Within r²SCAN, Cr₃LiO₈ (Pnnm, No. 58) (+2% strain applied along the [001] axis) (remark: not the ground state) is found to have a largest spin moment on one atom of 2.306 μB, an energy relative to the unstrained cell of 2.587 meV/atom and a uniaxial stress, positive in tension of 3.611 GPa.
Within PBE+U, FeTiLa₂O₆ (P4/mmm, No. 123) (remark: doubtful) is found to have a largest spin moment on one atom of 3.992 μB.
VTiO₄ (I4̄m2, No. 119) (under uniaxial strain of +3.6% in the [001] direction, other dimensions fixed) was studied in HSE, where its largest spin moment on one atom equals 0.921 μB.
CoTi (Pm3̄m, No. 221) (under an applied pressure of 12 GPa) was studied in WC (remark: doubtful), where its largest spin moment on one atom equals 0.499 μB.
Mn₂BiScO₆ (R3, No. 146) (under uniaxial strain of +3.6% in the [0001] direction, other dimensions fixed) was studied in LDA, where its largest spin moment on one atom equals 4.320 μB.
GaAg₂Mn₃O₈ (P2/c, No. 13) was studied in PBE+U, where its largest spin moment on one atom equals 4.070 μB.
Within PBE+D3(BJ), CdSnCu2O4 (C2) is found to have a largest spin moment on one atom of 0.463 μB.
Within r2SCAN+rVV10, VMgPCl (P4/mmm, No. 123) is found to have a largest spin moment on one atom of 2.557 μB.
KCrV2O7 (P2/c) was studied in r²SCAN, where its largest spin moment on one atom equals 2.830 μB.
Experiment gives MnBr2 (CdI2 type, P-3m1) an ordered moment of 5 μB (for Mn). MnBr₂ (C2/m, No. 12) was studied in WC, where its largest spin moment on one atom equals 4.279 μB.
Within PBEsol+U, Na6MnTe4 (P63mc) (spins ferromagnetic) is found to have a largest spin moment on one atom of 4.372 μB.
FeSr₂Ge₂O₇ (P4̄2₁m, No. 113) was studied in PBE+U, where its largest spin moment on one atom equals 3.710 μB.
VTlSrF₆ (P3̄1c, No. 163) was studied in r²SCAN, where its largest spin moment on one atom equals 1.890 μB.
Within PBEsol+D3(BJ)+U, GdGa3O6 (R3) is found to have a largest spin moment on one atom of 6.851 μB.
MnLi₃Cs₂O₄ (Ibam, No. 72) was studied in PBE+U, where its largest spin moment on one atom equals 3.730 μB.
Mn₂SSe (C2/m, No. 12) was studied in LDA, where its largest spin moment on one atom equals 4.146 μB.
Within GGA-PBEsol, AgHoS₂ (I4₁/amd, No. 141) (same cell size and shape as HoAgSe₂) is found to have a largest spin moment on one atom of 3.687 μB.
MnBiS₃ (C2/m, No. 12) (under biaxial strain of +1.5% in the (010) plane) was studied in r2SCAN+rVV10, where its largest spin moment on one atom equals 3.046 μB.
Within r²SCAN, VK₂OF₅ (C2/c, No. 15) is found to have a largest spin moment on one atom of 0.000 μB.
Experiment gives unstrained Mn2YbSb2 (P-3m1) an ordered moment of 3.6 μB (for Mn, give or take 0.1, by neutron diffraction). Within GGA-PBEsol, Mn₂YbSb₂ (P3̄m1, No. 164) (-3% biaxial strain in (0001), no Poisson relaxation) (remark: 4f moments left out) is found to have a largest spin moment on one atom of 3.466 μB, an energy relative to the unstrained cell of 16.03 meV/atom and a mean in-plane stress, positive in tension of -3.605 GPa.
Within LAK, WVO₅ (Pmn2₁, No. 31) (under biaxial strain of +2.4% in the (001) plane) is found to have a largest spin moment on one atom of 0.965 μB.
In the lab, FeLuO3 (P63cm) shows an ordered moment of 2.84 μB (for Fe, 6 K, neutron diffraction). FeLuO₃ (P6₃cm, No. 185) was studied in GGA-PBE, where its largest spin moment on one atom equals 3.518 μB.
Al₃FeO₆ (Pc, No. 7) was studied in PBE+U, where its largest spin moment on one atom equals 4.280 μB.
Within rev-vdW-DF2, Bi₂MnP₂I₂ (R3̄m, No. 166) is found to have a largest spin moment on one atom of 4.064 μB.